formula & symmetry & system & method & remark & result & expt. \\
\hline
Al4AsPSb2 & Cm & (010) face, 10.4 Å thin film & DFT-HSE06 & - & calculated bandgap 1.27 eV & - \\
S5Se5Ta2W3 & Cm & neutral S on the Se site (site 1 of 5), 30 atoms per supercell & r²SCAN+D3(BJ) & - & average DOS within approximately ±0.4 eV of the Fermi level 0.222 states/eV per atom & - \\
Al2NiTa & P4/mmm & - & TASK & - & average DOS within approximately ±0.2 eV of the Fermi level 0.415 states/eV per atom; average v_F 4.793 10⁵ m/s & - \\
Au2La8Pt & - & thin (110)-oriented layer, ~10 Å thick, indexed on the ordered crystal's axes, outermost La replaced by Lu & DFT-HSE06 & - & calculated bandgap 0.00 eV & - \\
Mn2Si2Y & I4/mmm & (100) face, 7.7 Å thin film & DFT-PBEsol & - & vacuum work function 4.25 eV & - \\
Mo3S10Ti2 & Cm & 2D slab, 1L & rev-vdW-DF2 & - & EA 6.15 eV & - \\
MgPbSSe & P-6m2 & - & PET-OMat-S (machine-learned potential) & - & formation energy -0.86 eV per atom & - \\
Heusler DyInPd2 & - & - & DFT-r2SCAN & - & volume per atom 19.3 Å³ per atom & volume = 18.97 Å³/atom (diffraction) \\
Ba5CaMg4 & P4/mmm & (101) face, 4.2 Å thin film & BEEF-vdW & doubtful: it includes the strain energy of another functional's geometry & surface energy γ 0.51 J/m² & - \\
6H-SiC & P63mc & Cu substituting for Si (site 1 of 3), 1 in 24 & DFT-PBEsol & doubtful & total spin moment per cell 1.029 μ_B & - \\
SSe3Zn4 & P3m1 & (11-20) face, 9.8 Å thin film & HISS & - & calculated E_g (direct) 3.532 eV & - \\
CrF6Na & Fm-3m & (001) face, 4.1 Å thin film & DFT-r2SCAN & - & net magnetization 0.12 μB/atom & - \\
Cu3GeMg2 & R-3m & neutral missing Ge atom, 24 atoms per supercell & DFT-r2SCAN & - & mean radial shift ⟨Δr⟩ of the defect's first neighbours (negative if inward) -0.039 Å; maximum atomic displacement in the host lattice 0.059 Å & - \\
AlBaO6Ti2 & Cm & - & DFT-r2SCAN & - & calculated width of the largest electronic gap close to E_F 2.161 eV; calculated ε(lowest unoccupied) − ε(highest occupied) 0.279 eV & - \\
HfWZn4 & F-43m & neutral N interstitial defect, vs. pure elements, 24 atoms/cell & DFT-r2SCAN & - & ΔE_f -0.19 eV & - \\
Mg5Se4Te & I-4m2 & - & DFT-PBEsol & - & CBM effective mass 0.19 m₀ & - \\
MgHfO3 & R-3 & neutral Xe interstitial, 70-atom cell, from the pure elements & r²SCAN+D3(BJ)-ATM & doubtful: the cell isn't fully relaxed & ΔE_f 10.55 eV & - \\
RhPt4Al5 & P4/m & neutral Al vacancy (14-fold site), 30-atom cell, from the pure elements & DFT-HSE06 & doubtful: it includes the strain energy of another functional's geometry & ΔE_f 1.98 eV & - \\
Hf3In3Rh2 & P31m & neutral Rh on the Hf site, 48 atoms per supercell & DFT-HSE06 & - & average DOS within approximately ±0.4 eV of the Fermi level 0.354 states/eV per atom & - \\
molybdenum phosphide & P3m1 & - & r²SCAN+rVV10 & - & average DOS within approximately ±0.4 eV of the Fermi level 0.388 states/eV per atom & - \\
In3AlAsSb3 & P3m1 & neutral As-on-Sb antisite (site 1 of 3), 32-atom cell & DFT (LDA) & - & average DOS within approximately ±0.4 eV of the Fermi level 0.071 states/eV per atom & - \\
selenium dioxide & Pmc21 & Sb atom occupying a Se lattice site (site 2 of 2), sublattice concentration 1/8 & MVS & - & total spin moment per cell 1 μ_B; maximum spin magnetic moment on a single atom 0.271 μ_B & - \\
BaBi2Mn2 & I4/mmm & (100) face, 6.8 Å thin film & DFT-HSE06 & not the ground state & average DOS within approximately ±0.2 eV of the Fermi level 0.380 states/eV per atom; maximum spin magnetic moment on a single atom 4.066 μ_B & - \\
AlC2N2Nb3 & P3m1 & neutral missing N atom (next to 1 Al and 3 Nb), 32 atoms per supercell & DFT-r2SCAN & - & average DOS within approximately ±0.4 eV of the Fermi level 0.393 states/eV per atom & - \\
CaPbZn & - & thin (10-10)-oriented layer, roughly 12 Å in thickness, outermost Zn sites occupied by Ga & DFT-HSE06 & - & calculated bandgap 0.00 eV & - \\
WMoCr & P4/nmm & (100) surface, 6.1 Å film & DFT (LDA) & - & average DOS within approximately ±0.2 eV of the Fermi level 1.250 states/eV per atom & - \\
Fe2LaO12Sr3Ta2 & P1 & F atom occupying an O lattice site (site 3 of 12), 4.17% F doping & DFT-HSE06 & - & average DOS within approximately ±0.4 eV of the Fermi level 0.003 states/eV per atom; total spin moment per cell 17 μ_B; maximum spin magnetic moment on a single atom 4.183 μ_B & - \\
MnNi3 & I4/mmm & (100) face, 3.5 Å thin film & BEEF-vdW & not the ground state & vacuum work function 4.66 eV & - \\
AsYZr & I4/mmm & (100) face, 4.0 Å thin film & DFT-HSE06 & - & average DOS within approximately ±0.2 eV of the Fermi level 1.030 states/eV per atom & - \\
MoS6Te2W2Zr & Imm2 & - & r²SCAN+D3(BJ) & - & volume per atom 20.9 Å³ per atom & - \\
calcium carbonate-IIIb & - & neutral missing O atom (site 4 of 6), 40 atoms per supercell & DFT-r2SCAN & - & mean radial shift ⟨Δr⟩ of the defect's first neighbours (negative if inward) -0.227 Å; maximum atomic displacement in the host lattice 0.229 Å & - \\
Y3Sb2Te & - & (10-10) film, about 11 Å thick ({211} on the underlying cubic axes), with Lu for the outermost Y & DFT-HSE06 & - & vacuum work function 4.20 eV & - \\